Simulation summary

r2SCAN run on rhombohedral H6 Li4 Os1 (R-3c, #167) finished: total magnetic moment per atom = 0.00 μB per atom
optB86b-vdW run on rhombohedral BiI3 finished: volume = 42.7 Å³ per atom; vs experiment: volume = 42.23 Å³/atom (diffraction)
r2SCAN+rVV10 run on orthorhombic I1 Lu1 Te1 (Pmmn, #59), (001)-oriented surface finished: VBM depth below vacuum = 5.65 eV
r2SCAN run on hexagonal F2 O1 Th1 (P6_3/mmc, #194) finished: total magnetic moment per atom = 0.00 μB per atom
r2SCAN+rVV10 run on LaNCl (C2/m) finished: density ρ = 4.82 g/cm^3, energy above the convex hull of competing phases = 77 meV per atom, cohesion energy = 5.49 eV atom⁻¹
RPBE with the computational hydrogen electrode run on Ru(0001)-supported Ir3Au finished: η(ORR) = 0.945 V
r2SCAN run on trigonal C1 Nb2 Pb2 (P-3m1, #164) finished: enthalpy of formation = -0.25 eV atom⁻¹
r2SCAN run on tetragonal Sc1 Si1 (I4_1/amd, #141) finished: surface energy of the most stable facet and termination = 1.22 J m-2, Φ (lowest-energy face, lowest-energy termination) = 2.56 eV
LDA run on HfN on a 1.8 nm/0.7 nm HfO2/SiO2 gate dielectric (1 N in the O plane) finished: transistor threshold voltage VTH = -0.221 V, decimal logarithm of the gate-oxide leakage current density = -1.70 A/cm², sheet carrier concentration in the channel = 14.9 10¹²/cm², WF_eff = 3.98 eV, work of separation (WoS) = 5.99 J m-2
r2SCAN+rVV10 run on orthorhombic Na1 O3 Pa1 (Pnma, #62), (010)-oriented surface finished: E_surf = 1.28 J m-2
r2SCAN run on rhombohedral K3 La4 Na3 O9 (R3m, #160) finished: enthalpy of formation = -2.59 eV atom⁻¹
r2SCAN run on orthorhombic Li1 Mg1 O12 Ta4 (Pmmm, #47) finished: volume = 11.7 Å³ per atom
r2SCAN+rVV10 run on rhombohedral Br2 La2 Se1 (R-3m, #166) finished: interlayer slip barrier per unit area = 1.36 meV/Å²
r2SCAN run on hexagonal B2 Ru3 Y1 (P6/mmm, #191) finished: density ρ = 8.76 g/cm^3, energy above the convex hull of competing phases = 9 meV per atom, cohesion energy = 6.39 eV atom⁻¹, N(EF) = 0.61 per eV per atom
r2SCAN run on GaAs, doped with 10^20.65 cm⁻³ Zn, grown at 1000 °C with anion share 0.7 and 10^−1.5 bar of hydrogen, annealed at 425 °C finished: log10 p (cm^-3) = 20.65, log₁₀(compensating charge density/cm⁻³) = 17.5, log10 of the solid solubility limit in atoms/cm³ = 20.83, supersaturation of the dopant = -0.140 eV
r2SCAN run on monoclinic C1 Ca2 Cl2 N2 (C2/m, #12) finished: density ρ = 2.48 g/cm^3, energy above the convex hull of competing phases = -21 meV per atom, cohesion energy = 5.20 eV atom⁻¹
HSE06 run on Ce(NH2)N (P21/m) finished: calculated Eg (direct) = 2.61 eV
r2SCAN+rVV10 run on tetragonal H4 Th1 Y1 (P4/mmm, #123), (101)-oriented surface finished: E_surf = 1.20 J m-2
r2SCAN run on orthorhombic Ca2 Ce1 O4 (Pbam, #55) finished: volume = 14.5 Å³ per atom
evGW0 run on KH2PO4 (Fdd2) finished: calculated energy gap = 9.68 eV; vs experiment: KH2PO4 (tetragonal paraelectric, I-42d): band gap = 7.6 eV
r2SCAN run on trigonal Ir1 Li1 Se2 (P-3m1, #164) finished: volume = 18.1 Å³ per atom
r2SCAN+U run on Sr2MnFeO6 (Fm-3m) finished: calculated energy gap = 0.00 eV
r2SCAN run on orthorhombic Ag7 Sb1 (Pmmn, #59) finished: enthalpy of formation = 0.03 eV atom⁻¹
PBEsol run on Si: the Si(001) surface with 3 Cl added and 2 Si removed, structure 8092a5 finished: energy relative to the initial configuration = 0.13 eV